W4Se7S (R3m)
functional: DFT-r2SCAN
computed smallest direct gap: 1.594 eV

chalcopyrite zinc tin diphosphide
functional: HSE06@PBE
computed smallest direct gap: 1.680 eV
measured: band gap 1.66 eV (chalcopyrite, at Γ)

α-quartz germanium oxide(0001) (#154), t_film = 9.6 Å
functional: DFT-PBE
computed smallest direct gap: 3.514 eV
measured: bulk GeO2 (hexagonal, quartz type, P3121): band gap 6.6 eV

disodium sulfide (Na2S) (#62), (001) surface, t_film = 8.3 Å
functional: HSE06@PBE
computed smallest direct gap: 2.829 eV

Bi2Br3I3 (#8), 2D sheet, 2-layer
functional: DFT (LDA)
computed smallest direct gap: 2.389 eV

gallium monosulfide (GaS) (#166), 2D sheet, 1L
functional: PBE0+D3(BJ)-ATM
computed smallest direct gap: 4.319 eV
measured: GaS (3-layer polytype, R-3m): band gap 2.55 eV (film, room-temperature photoluminescence)

zinc blende gallium(III) antimonide(110), t_film = 13.2 Å
functional: DFT-HSE06
computed smallest direct gap: 1.142 eV
measured: bulk GaSb (sphalerite, F-43m): band gap 0.7 eV

CdSnS2 (cadmium tin sulfide) (#160), 2D sheet, 2-layer
functional: r2SCAN+D3(BJ)
computed smallest direct gap: 0.756 eV

Ga4AlP5 (Imm2), (100) surface, 7.8 Å film
functional: r2SCAN+D3(BJ)
computed smallest direct gap: 1.644 eV

3R-copper indium oxide(11-20), t_film = 5.0 Å
functional: PBE+D3
computed smallest direct gap: 0.234 eV

zinc blende cadmium(II) sulfide(110), t_film = 12.6 Å
functional: DFT-PBE
computed smallest direct gap: 1.482 eV
measured: bulk CdS (sphalerite, F-43m): band gap 2.42 eV (298 K)

delafossite silver indium oxide (#166)
functional: HSEsol
computed smallest direct gap: 2.491 eV
measured: smallest direct gap 3.0 eV (3-layer polytype, powder, diffuse reflectance)

Mg2PCl(11-20) (#156), t_film = 5.9 Å
functional: HSE06@PBE
computed smallest direct gap: 1.886 eV

Sn3SSe5 (#8), 2D sheet, 1L
functional: PBE+D3(BJ)
computed smallest direct gap: 0.785 eV
measured: bulk Sn3SSe5 (alloy, P-3m1): optical gap 1.41 eV (300 K, piezoreflectance)

beta-tin(IV) nitride(0001), t_film = 6.9 Å
functional: DFT-PBE
computed smallest direct gap: 0.261 eV
measured: bulk Sn3N4 (γ, spinel, Fd-3m): band gap 1.55 eV

AlTaO4 (C2/m), (001) surface, 6.2 Å film
functional: PBE0@PBE
computed smallest direct gap: 6.990 eV

As2STe2 (Cm), (010) surface, 3.9 Å film
functional: DFT-r2SCAN
computed smallest direct gap: 1.533 eV

BeZn2S2Te (#44)
functional: DFT-r2SCAN
computed smallest direct gap: 1.944 eV

YScN2 (yttrium scandium nitride) (#123)
functional: DFT-PBE
remark: doubtful: the gap is so narrow that the bands may be crossed or inverted
computed smallest direct gap: 0.075 eV

AgGaSeTe(11-20) (#156), t_film = 3.8 Å
functional: DFT-PBE
remark: doubtful: the cells may differ in a second way, such as a distortion that only some of them made, so their differences needn't come from the stated change
computed smallest direct gap: 1.820 eV

BiSbS3 (#160), 2D sheet, 1L
functional: PBE0@PBE
computed smallest direct gap: 2.280 eV

ZnTe (F-43m), (110) surface, 8.7 Å film
functional: HSE06@PBE
computed smallest direct gap: 2.503 eV
measured: bulk ZnTe (F-43m): band gap 2.26 eV

CaF2 (Fm-3m), (111) surface, 15.7 Å film
functional: HSE06@PBE
computed smallest direct gap: 9.018 eV
measured: bulk CaF2 (Fm-3m): smallest direct gap 12.1 eV (far-UV reflectance)

rhombohedral bismuth iodide (#148), 2D sheet, 3-layer
functional: DFT (LDA)
computed smallest direct gap: 2.314 eV
measured: bulk BiI3 (R-3): smallest direct gap 1.96 eV (single crystal, spectroscopic ellipsometry)

B1 lead(II) selenide
functional: HSEsol
computed smallest direct gap: 0.641 eV
measured: smallest direct gap 0.29 eV (rocksalt, 300 K, direct)

MgZnI4 (magnesium zinc iodide) (#10)
functional: PBEsol+D3(BJ)
computed smallest direct gap: 2.558 eV

Li2IrReO6 (lithium iridium rhenium oxide) (#148), (11-20) surface, t_film = 5.1 Å
functional: HSE06@PBE
computed smallest direct gap: 1.749 eV

Hg3AsSe3SI (#186), 2D sheet, 2-layer
functional: HSE06@PBE
computed smallest direct gap: 2.084 eV

magnesium telluride (MgTe) (#181), (10-10) surface, t_film = 10.3 Å
functional: HSE06@PBE
computed smallest direct gap: 2.702 eV
measured: bulk MgTe (F-43m): band gap 3.5 eV (quoted in the Experimental column of Table 1)

hafnium dioxide (HfO2) (#137)
functional: DFT (LDA)
computed smallest direct gap: 4.610 eV
measured: HfO2 (monoclinic, P21/c): smallest direct gap 5.61 eV (powder, 300 K, diffuse reflectance)

1T-hafnium(IV) selenide (#164), 2D sheet, 2-layer
functional: DFT-HSE06
computed smallest direct gap: 2.200 eV
measured: bulk HfSe2 (1T, P-3m1): smallest direct gap 2.02 eV (reflectivity)

Sn2GeSi(001) (#12), H-terminated 7.5 Å slab
functional: PBE+D3
computed smallest direct gap: 0.783 eV